* sulvanite-type copper tantalum sulfide, Ni-for-Cu substitution (NiCu), 1-in-12 replacement: GGA-PBE (remark: doubtful: it includes the strain energy of another functional's geometry) ΔE_sub 0.5 eV
* BaSrF2Cl2 [Imma], S-for-Cl substitution (SCl) (9-fold site), 1-in-8 replacement: HSE06@PBE theoretical maximum gap around the Fermi energy 3.849 eV, theoretical energy of the lowest unoccupied state relative to the highest occupied state 1.921 eV, total spin moment per cell 1 μB, maximum spin magnetic moment on a single atom 0.436 μB
* Al2GaN3 [P3m1], Mg substituting for Al (site 1 of 4), 1 in 16: HSE theoretical maximum gap around the Fermi energy 3.976 eV, theoretical energy of the lowest unoccupied state relative to the highest occupied state 0.000 eV, total spin moment per cell 1 μB, maximum spin magnetic moment on a single atom 0.204 μB [measured: Al2GaN3 (alloy, P63mc): band gap 4.87 eV (film, optical transmittance and reflectance)]
* Pb3GeSi8 [Cm]: MACE-MPA-0 (machine-learned potential) B_0 61 GPa
* CdPtF6 [R-3], In-for-Pt substitution (InPt), 1-in-4 replacement: GGA-PBE ΔE_sub -3.3 eV
* zinc-blende boron phosphide (110), t_film = 16.0 Å: r2SCAN+D3(BJ) theoretical direct gap E_g,dir 1.756 eV [measured: BP (F-43m): smallest direct gap 4.25 eV (film, photo- and electroreflectance)]
* KZnP [P63/mmc], In-for-Zn substitution (InZn), doped at 1 in 8, biaxially strained by -1% in the (0001) plane: PET-OMat-S (machine-learned potential) ΔE_sub 1.1 eV
* zinc-blende iron mononitride (110) [F-43m], t_film = 7.4 Å: GGA-PBEsol (remark: doubtful) density of states N(E) averaged over approximately E_F ± 0.2 eV 0.551 states/eV per atom
* TaCl2I2 [Immm]: DFT-LDA theoretical maximum gap around the Fermi energy 0.992 eV, theoretical energy of the lowest unoccupied state relative to the highest occupied state 0.992 eV
* As4Se3S3, ultrathin sheet: WC (remark: doubtful: it includes the strain energy of another functional's geometry) mixing energy relative to isostructural As2Se3 and As2S3 sheets 2.123 meV/atom
* B2 CoGa (110) [Pm-3m], t_film = 12.2 Å: GGA-PBE density of states N(E) averaged over approximately E_F ± 0.2 eV 0.600 states/eV per atom
* antimony arsenide (SbAs) [R3m]: DFT-LDA (remark: doubtful) density of states N(E) averaged over approximately E_F ± 0.2 eV 0.071 states/eV per atom
* KNa2BN2 [I4/mmm], Pb substituting for Na, 1 in 10: LAK total spin moment per cell 1 μB, maximum spin magnetic moment on a single atom 0.425 μB
* Hf3Si3N8 [R3], neutral vacant Si site (VSi), 28-atom supercell: GGA-PBEsol mean outward NN displacement Δr around the defect 0.378 Å, largest displacement magnitude among host-lattice atoms 0.619 Å
* Zn4SeS3 [P-43m]: MACE-MPA-0 (machine-learned potential) polycrystalline longitudinal elastic wave velocity v_l 4.980 km s⁻¹, transverse wave speed c_T in a polycrystalline solid 2.628 km s⁻¹, Debye temperature Θ_D from the average sound velocity 316.7 K
* Ti2CN (11-20) [R-3m], t_film = 6.0 Å: r2SCAN+D3(BJ)-ATM E_surf 3.7 J m⁻²
* D019 Fe3Ga (0001), t_film = 6.2 Å: GGA-PBEsol density of states N(E) averaged over approximately E_F ± 0.2 eV 1.048 states/eV per atom, spin polarisation in the vicinity of the Fermi level -38.67 %, maximum spin magnetic moment on a single atom 2.359 μB
* MgZn2Te3 [Imm2], neutral vacant Te site (VTe) (next to 2 Mg and 2 Zn), 30-atom host supercell, chemical potentials taken from the elemental phases: PET-OMat-S+D3(BJ) (machine-learned potential) defect formation enthalpy ΔH_f 3.1 eV
* SiGeN2O [P21]: PBE+D3(BJ) theoretical E_gap 3.6 eV
* SbNbS4 [P-6m2], P-for-S substitution (PS) (next to 3 Sb), 1-in-16 replacement: GGA-PBE density of states N(E) averaged over approximately E_F ± 0.4 eV 0.526 states/eV per atom
* erbium tantalate (ErTaO4) [I-4m2], (100) surface, t_film = 4.0 Å: SevenNet-l3i5 (machine-learned potential) E_surf 0.6 J m⁻²
* MoWSe4 [P-3m1], vanadium-for-W substitution, 1-in-6 replacement: PBE+D3(BJ) (remark: doubtful: the moment doesn't fit the electron count, so bands are partly filled on this k-mesh) total spin moment per cell 0.522 μB, maximum spin magnetic moment on a single atom 0.227 μB
* titanium dioxide(B) [C2/m]: GGA-PBE theoretical E_gap 2.8 eV [measured: band gap 3.0 eV (TiO2 (B), n-type)]
* YGaAl2O6 [R3]: GGA-PBEsol (remark: doubtful) harmonic mean of the directional hole effective masses 2.140 m_e
* Al2B4PN5 [C222]: GGA-PBEsol lattice constant a 4.031 Å, lattice constant b 12.28 Å, lattice constant c 4.024 Å
* ScGaN2 [P3m1], neutral Sc vacancy, 36-atom cell: GGA-PBE (remark: doubtful: the moment doesn't fit the electron count, so bands are partly filled on this k-mesh) total spin moment per cell 2.115 μB, maximum spin magnetic moment on a single atom 0.631 μB
* PtAg [P-6m2]: EAM (force field) atomic volume 15 A^3/atom
* HfGeSi4N8 [Pm]: DFT-LDA (remark: doubtful: it includes the strain energy of another functional's geometry) heat of formation -1.3 eV atom⁻¹
* Ba4SrCdO6 [Pmmm]: SevenNet-l3i5 (machine-learned potential) heat of formation -2.2 eV atom⁻¹
* W2MoS6, ultrathin sheet: HSE03 valence band maximum below the vacuum level 6.1 eV
* manganese sulfide (MnS) [R-3m]: GGA-PBE theoretical maximum gap around the Fermi energy 0.707 eV, theoretical energy of the lowest unoccupied state relative to the highest occupied state 0.707 eV
* Zn2SiGeAs4 [I-4], Fe-for-Ge substitution (FeGe), 1-in-4 replacement: HSE03 theoretical maximum gap around the Fermi energy 0.472 eV, theoretical energy of the lowest unoccupied state relative to the highest occupied state 0.000 eV, total spin moment per cell 4 μB, maximum spin magnetic moment on a single atom 3.539 μB